DFT results

C10H6F6N2O2 (space group P-1), at 6 GPa by r2SCAN+D3(BJ) → theoretical smallest valence-to-conduction band gap at the same k-point 3.251 eV
Li$_2$MgCdP$_2$ (space group P$\bar{4}$m2, no. 115) by PBEsol+D3(BJ) → theoretical smallest valence-to-conduction band gap at the same k-point 1.479 eV
zircon-type ScVO4 (space group I41/amd), +3% biaxial strain in the (110) plane, other dimensions held by vdW-DF-C09 → theoretical smallest valence-to-conduction band gap at the same k-point 2.564 eV; vs experiment: unstrained ScVO4 (I41/amd): optical gap = 3.49 eV (77 K, lowest band of the luminescence excitation spectrum)
SrAuO2 (space group C2/m), -1.5% uniaxial strain along [010] by evGW@r2SCAN → theoretical smallest valence-to-conduction band gap at the same k-point 3.907 eV
AgBC$_4$N$_4$ (space group P$\bar{4}$3m, no. 215) by DD-r2SCANH → theoretical smallest valence-to-conduction band gap at the same k-point 8.615 eV
SrZnAsH (space group R$\bar{3}$m, no. 166), on the lattice of CaZnAsH by AM05 → theoretical smallest valence-to-conduction band gap at the same k-point 1.648 eV
RbLiCuP (space group P21/m) by HSE06 → theoretical smallest valence-to-conduction band gap at the same k-point 1.675 eV, directionally averaged hole effective mass (harmonic mean) 0.385 mₑ
Ag$_2$GeS$_3$ (space group Cc, no. 9), -3% biaxial strain in the (001) plane by r2SCAN → theoretical smallest valence-to-conduction band gap at the same k-point 0.793 eV; vs experiment: unstrained Ag2GeS3 (Cmc21): smallest direct gap = 2.13 eV (powder, UV-vis diffuse reflectance)
Cs2K2HfSe4 (space group C222) by HSE06 → theoretical smallest valence-to-conduction band gap at the same k-point 3.169 eV
Sn$_2$HfF$_8$ (space group C2/m, no. 12), +1.5% biaxial strain in the (001) plane by evGW0@r2SCAN → theoretical smallest valence-to-conduction band gap at the same k-point 6.935 eV
Cu$_2$NbVO$_6$ (space group R3, no. 146), -3% uniaxial strain along [0001] by r2SCAN0 → theoretical smallest valence-to-conduction band gap at the same k-point 2.387 eV
ScGaO$_3$ (space group R$\bar{3}$, no. 148) by HSE06 → theoretical smallest valence-to-conduction band gap at the same k-point 6.015 eV
Ag2CuAsO4 (space group P1) by HSE06 → theoretical smallest valence-to-conduction band gap at the same k-point 1.621 eV
Na$_2$SeS (space group P6$_3$mc, no. 186), +1.6% biaxial strain in the (10-10) plane, other dimensions held by LDA → theoretical smallest valence-to-conduction band gap at the same k-point 0.591 eV
AuPS2 (space group Pm) by B3PW91 → theoretical smallest valence-to-conduction band gap at the same k-point 2.074 eV
S (space group C2/c, no. 15), -1.5% biaxial strain in the (100) plane by TPSSh → theoretical smallest valence-to-conduction band gap at the same k-point 3.274 eV